1. Na2LiTlCl6 (No. 146), neutral missing Cl atom (site 1 of 2), 40-site supercell: r2SCAN mean outward shift of the defect site's first shell of neighbours 0.259 Å, largest shift of a host atom 0.469 Å
2. Nb4CuSi (No. 124), Pd-on-Cu substitution, 1 of 8 replaced: SG4 density of states within about 0.4 eV of the Fermi level 0.875 states/eV per atom
3. HfTa2MoC4 (C2/m), (010) surface, 7.9 Å film: PBEsol density of states within about 0.2 eV of the Fermi level 0.502 states/eV per atom
4. Ca2CdAsSb(100) surface (No. 36), 8.8 Å thick film: BLYP calculated band gap 0.56 eV
5. orthorhombic La2CoO4: PBEsol (remark: doubtful) volume 12.9 Å³/atom; vs experimental value: volume 13.50 Å³/atom (diffraction)
6. plutonium(III) oxybromide (PuOBr) (No. 129), (100) surface, 8.1 Å thick film: r2SCAN (remark: doubtful) work function 3.20 eV
7. V3Mo4 (No. 148), W-on-Mo substitution (next to 2 Mo and 6 V), 1 of 16 replaced: r2SCAN lattice constant a 11.50 Å, lattice constant c 5.323 Å, mean distance from the doped site to its 8 nearest neighbours 2.672 Å, change in volume per atom 0.075 %
8. Cs2TeCl4I2 (No. 87), neutral missing Te atom, relative to the pure elements, supercell of 36 atoms: LDA (remark: doubtful: it includes the strain energy of another functional's geometry) defect formation energy 3.43 eV
9. barium hafnium sulfide (BaHfS3) (No. 65), Nb-on-Hf substitution, 1 of 6 replaced: PBEsol (remark: doubtful) substitution energy 2.07 eV
10. La2PdZn(100) surface (No. 11), 11.1 Å thick film: r2SCAN+SOC density of states within about 0.2 eV of the Fermi level 1.064 states/eV per atom
11. Zr3GeO8 (No. 121), Ir-on-Ge substitution, 1 of 4 replaced: HSE06 calculated widest gap near the Fermi level 2.487 eV, calculated gap between filled and empty levels 2.487 eV, net spin moment of the cell 1 μB, largest spin moment on one atom 0.551 μB
12. ZnAlAsSe (No. 160): r2SCAN lattice constant a 4.009 Å, lattice constant c 19.63 Å
13. gupeiite (triiron silicide), Sn-on-Fe substitution (next to 8 Fe), 1 of 24 replaced: SOGGA11 density of states within about 0.4 eV of the Fermi level 1.011 states/eV per atom, spin polarisation near the Fermi level 24.56 %, net spin moment of the cell 30.02 μB, largest spin moment on one atom 2.567 μB
14. Ge3SSe5 (No. 157): r2SCAN+D3(BJ) (remark: doubtful: two programs disagree under rev-vdW-DF2) lattice constant c 6.090 Å
15. ScHfTi2Sb2 (I4mm): r2SCAN energy of formation -0.69 eV/atom
16. MnCo3 (R-3m): r2SCAN (remark: doubtful: the result may owe much to the strain of another method's geometry) largest spin moment on one atom 3.195 μB; vs experimental value: Co0.75Mn0.25 (alloy, Fm-3m): ordered moment 0.6 μB (for Co, average moment)